SnSiGeO₆ [P1], -3% biaxial strain in the (001) plane by PET-OMat-S (machine-learned potential) -> average volume per atom 15 Å³ per atom
YCo₄C [P6/mmm] by GGA-PBE -> average volume per atom 12 Å³ per atom
K₂Na₂OI₂ [I4/mmm], at 1 GPa by GGA-PBEsol -> average volume per atom 29 Å³ per atom
PtNiAu₂ [P2/m] by GGA-PBEsol -> average volume per atom 15 Å³ per atom
HfSi₃O₈ [Fmm2], at 3 GPa by PET-OMat-S+D3(BJ) (machine-learned potential) -> average volume per atom 20 Å³ per atom
TaW₇ [C2/m] by GGA-PBE -> average volume per atom 16 Å³ per atom
fluorite-type CoSi2 [Fm-3m] by PET-OMat-S (machine-learned potential) -> average volume per atom 13 Å³ per atom; vs observed: volume = 12.87 Å³/atom (diffraction)
InGaPAs [P3m1] by PBE+D3(BJ) -> average volume per atom 24 Å³ per atom
Ag3Cu2NiSn2 [Pmm2], -2.25% biaxial strain in the (001) plane by MACE-MPA-0 (machine-learned potential) -> average volume per atom 17 Å³ per atom
4H-SiC [P6₃mc], +1.5% biaxial strain in the (0001) plane by GFN1-xTB (tight binding) -> average volume per atom 12 Å³ per atom; vs observed: unstrained SiC (24-layer polytype, R3m): volume = 10.37 Å³/atom (diffraction)
SnGe [F-43m] by GFN1-xTB (tight binding) -> average volume per atom 28 Å³ per atom
BaSrZr₂O₆ [Fm-3m] by GGA-PBEsol -> average volume per atom 14 Å³ per atom
PbZn₄Se₅ [I4/mmm], at 3 GPa by PET-OMat-S (machine-learned potential) -> average volume per atom 21 Å³ per atom
Ag₃CdNiSe₄ [P-43m], spins ferromagnetic by LAK -> average volume per atom 26 Å³ per atom
InAlO₃ [P6₃/mmc] by PET-OMat-S (machine-learned potential) -> average volume per atom 11 Å³ per atom
CdSn₂ZnO₄ [P4mm], at 1.5 GPa by DFT-LDA -> average volume per atom 15 Å³ per atom
Hf₂ZrTiN₄ [P2/m], +2% biaxial strain in the (001) plane by GGA-PBE -> average volume per atom 12 Å³ per atom
SnSi5 [Imm2] by PET-OMat-S (machine-learned potential) -> average volume per atom 23 Å³ per atom
Na₃Bi₂ [C2/c] by GGA-PBEsol -> average volume per atom 30 Å³ per atom
GaBBi₂ [P3m1] by PET-MAD-S 1.6 (machine-learned potential) -> average volume per atom 26 Å³ per atom
GeSb2Se2Te2 [I-4m2] by DFT-LDA -> average volume per atom 27 Å³ per atom
Cd₂SeTe [P-4m2] by bond-order (force field) -> average volume per atom 31 Å³ per atom
W₃MoGeSi₇ [Imm2], -1.2% biaxial strain in the (001) plane by GGA-PBEsol -> average volume per atom 13 Å³ per atom
FeI2 [P-3m1], +2% uniaxial strain along [11-20] by rev-vdW-DF2 -> average volume per atom 30 Å³ per atom
ZrTaSi2 [Pmm2], at 2.5 GPa by MACE-MPA-0 (machine-learned potential) -> average volume per atom 16 Å³ per atom
LaFeO₃ [P-3m1] by GGA-PBEsol -> average volume per atom 13 Å³ per atom; vs observed: LaFeO3 (Pnma): volume = 12.10 Å³/atom (50 K, diffraction)
wurtzite CuCl [P6₃mc] by GGA-PBE -> average volume per atom 20 Å³ per atom; vs observed: volume = 21.25 Å³/atom (diffraction)
FeNi₂Pt [Pmmm] by PET-OMat-S (machine-learned potential) -> average volume per atom 12 Å³ per atom
Ge2Sn [I-4m2] by rVV10 -> average volume per atom 29 Å³ per atom
AsPN₂Cl₄ [Cm] by PBE+D3(BJ) -> average volume per atom 24 Å³ per atom
CuAu-ordered InGaSb₂ [P-4m2], -0.5% biaxial strain in the (001) plane by CHGNet 0.3.0 (machine-learned potential) -> average volume per atom 33 Å³ per atom
SrCd [Pm-3m] by GGA-PBE -> average volume per atom 34 Å³ per atom; vs observed: volume = 32.07 Å³/atom (diffraction)